Computed values

The (101) facet of La2MgP2 (P4/mbm, #127) (10.6-Å-thick slab) was studied in DFT-r2SCAN, where its electron affinity (EA) equals 2.97 eV.

Within DFT-r2SCAN, the (110) facet of chromium diarsenide (CrAs2) (C2/m, #12) (8.8-Å-thick slab) (remark: doubtful) is found to have a work function of 4.80 eV.

The (010) facet of Ti3Ta2C5 (Immm, #71) (8.7-Å-thick slab) was studied in DFT-HSE06 (remark: doubtful: it includes the strain energy of another functional's geometry), where its surface energy equals 1.76 J/m2.

Within HSE12s, Li substituting for Mg in MgLa2Pd3As4 (P-4m2) (1 in 4) is found to have a DOS within ~0.4 eV of E_F of 0.278 states/eV per atom.

Within PBEsol+DMFT, a slab model of the (10-10) surface of PdCrP (ca. 11 Å thick, outermost chromium exchanged for tungsten) is found to have a theoretical energy gap of 0.00 eV.

Within DFT-PBEsol, ordered Hg0.4Zn0.6Te (I-4m2, #119) is found to have a lowest zone-center optical phonon frequency (negative if imaginary) of 18.21 1/cm.

The (100) surface of Ag4Cu (P4/nmm) (11.4 Å film) was studied in DFT-HSE06, where its work function equals 4.12 eV.

Within DFT-PBEsol, a Ga atom occupying a Sn lattice site (GaSn) in Sn2MnHf6 (P-62m, #189) (on 1 of 6 sublattice sites) is found to have a DOS within ~0.4 eV of E_F of 0.879 states/eV per atom.

Within DFT-r2SCAN, Rh4Mg8Ca (I4/mmm, #139) is found to have a lattice constant a of 9.115 Å and a cell length c of 5.774 Å.

Within DFT-r2SCAN, La2AgIr3Ge4 (C222) is found to have a lattice constant a of 6.172 Å, a unit-cell parameter b of 6.190 Å and a cell length c of 10.10 Å.

Within optB88-vdW, a W atom occupying a Cr lattice site (W_Cr) in Mn3CrV4 (P4/mmm, #123) (on 1 of 4 sublattice sites) (remark: doubtful: the average over energy may be far from the value at the Fermi level itself, and can even change the other way) is found to have a DOS within ~0.4 eV of E_F of 0.613 states/eV per atom.

Within TASK, CoLa2Ba (P-3m1, #164) is found to have a DOS within ~0.2 eV of E_F of 0.943 states/eV per atom and an avg. Fermi velocity v_F of 2.875 10⁵ m/s.

Within DFT-HSE06, a Ge atom occupying an Al lattice site (GeAl) in Al2Ag6La (P4/mmm, #123) (on 1 of 8 sublattice sites) is found to have a DOS within ~0.4 eV of E_F of 0.357 states/eV per atom.

A neutral Sr monovacancy (VSr) in SrCsN9 (C2/c, #15) (44-atom supercell) was studied in HSEsol, where its theoretical largest gap near E_F equals 4.104 eV, its theoretical energy separation between the highest filled and lowest empty states equals 0.957 eV, its cell spin magnetic moment equals 2 μB and its maximum local spin moment equals 0.198 μB.

Within DFT-r2SCAN, a neutral Nb-on-Sn antisite defect (NbSn) (site 3 of 3) in Sn6Nb6Sr (P6/mmm, #191) (26-atom supercell) is found to have an avg. 1NN radial relaxation around the defect (+ outward, − inward) of -0.035 Å and a max. displacement of host atoms of 0.286 Å.

Within DFT-PBEsol, In4Au3Ag5Mg2Ca2 (Cm, #8) is found to have a theoretical energy gap of 0.00 eV.

FeMnB3 (Cmcm, #63) was studied in MACE-MPA-0 (machine-learned potential), where its lowest zone-center optical phonon frequency (negative if imaginary) equals 133.1 1/cm.

iron carbodiimide (FeCN2) (P6_3/mmc, #194) was studied in DFT-PBEsol (remark: not the ground state), where its magnetic moment equals 0.93 μ_B/atom.

The (110) surface of NbMnRuIr (F-43m) (8.7 Å film) was studied in TM, where its DOS within ~0.2 eV of E_F equals 0.729 states/eV per atom, its spin polarisation near the Fermi level equals 22.44 % and its maximum local spin moment equals 3.793 μB.

Within DFT-HSE06, Be substituting for Al in Al4PAsSb2 (I-4) (1 in 16) is found to have a theoretical largest gap near E_F of 1.620 eV and a theoretical energy separation between the highest filled and lowest empty states of 0.000 eV.

Experiment gives LaNbO4 (C2/c) an optical gap of 4.35 eV (from a fit that allows for excitons, at an unstated temperature, by diffuse reflectance, on a powder). Within evGW0@r²SCAN, a Se atom occupying an O lattice site (SeO) (site 2 of 2) in fergusonite lanthanum niobate (on 1 of 16 sublattice sites) is found to have a theoretical largest gap near E_F of 4.299 eV and a theoretical energy separation between the highest filled and lowest empty states of 4.299 eV.

Within DFT-r2SCAN, Ti3Mn3Cr2 (R-3m) is found to have a DOS within ~0.4 eV of E_F of 0.993 states/eV per atom.

The (11-20) facet of ordered In0.75Ga0.25As0.25Sb0.75 (R3m, #160) (11.2-Å-thick slab) was studied in DFT-HSE06, where its ionization potential equals 4.94 eV.

AlV3Nb2 (P6_3/mmc, #194) was studied in DFT-r2SCAN, where its DOS within ~0.4 eV of E_F equals 1.031 states/eV per atom.